Crystal	Symmetry	Case	Method	Atomic volume [Å³ per atom]	measured
ZnCN$_{2}$	I$\bar{4}$2d, #122	external pressure of 4 GPa	r2SCANh	12	ZnCN2 (I-42d) at ambient pressure: volume = 13.16 Å³/atom (293 K, diffraction)